Q: What does BEEF-vdW give for NbPt2 [Immm]?
A: The volume is 16.3 Å³/atom.
Measurements on it find a volume of 15.60 Å³/atom (diffraction).

Task: estimate the DFT (r2SCAN) result for Mn2AlGe [I4mm] (uniaxial [110] strain of +1%).
Answer: volume 13.4 Å³/atom

Task: estimate the SevenNet-0 (machine-learned potential) result for ZrZnGa2 [P4/mmm] (at p = 1.5 GPa).
Answer: volume 16.8 Å³/atom

Task: estimate the DFT (r2SCAN) result for Ta4AuC2S [P-6m2].
Answer: volume 14.2 Å³/atom